Computed values

Compound, Symmetry, Case, Method, Volume [Å³/atom], experiment
Sc4IrCu3, P4/mmm, -, DFT (PBEsol), 16.4, -
Sn4S3Te, Cmmm, -, DFT (PBEsol), 25.5, -
Ti4AsSb2Bi, P2/m, -, MACE-MPA-0 (machine-learned potential), 20.9, -
VRh, Cmmm, biaxially strained by -3% in the (001) plane, DFT (r2SCAN), 13.0, unstrained VRh (P4/mmm): volume 13.58 Å³/atom (diffraction)
Y3Sc3RhPbSi, P-6, biaxially strained by -2.4% in the (0001) plane, vdW-DF3-opt2, 22.9, -
CSe2, R-3c, at 1 GPa, DFT-LDA, 23.6, -
ZrCr2MnO8, Cm, -, DFT (r2SCAN), 11.8, -
Y4Ir7Si6, Im-3m, -, PET-OMAD-S (machine-learned potential), 16.2, -